Formula  Theory  Remark  Theoretical smallest direct gap [eV]  experiment
cubic perovskite CsGeI3  HSE06@PBE  doubtful: differences from other cells or methods may come from unequal k-meshes, smearings or other settings  1.093  CsGeI3 (R3m): band gap 1.6 eV